Simulation summary

- orthorhombic germanium monosulfide (Pnma, No. 62), -1.2% biaxial strain in the (100) plane: rev-vdW-DF2 volume 20.4 Å³ per atom [observed: unstrained GeS (Pnma): volume 20.48 Å³/atom (diffraction)]
- Rb4PtPdF12 (R-3m), -2.4% biaxial strain in the (0001) plane: PET-OMat-S (machine-learned potential) volume 18.4 Å³ per atom
- YScTa2O8 (C2, No. 5), +0.5% biaxial strain in the (001) plane: MACE-MPA-0 (machine-learned potential) volume 12.1 Å³ per atom
- Pt5AgCu3Al3 (P2/m, No. 10), -1% biaxial strain in the (100) plane: PBEsol volume 13.7 Å³ per atom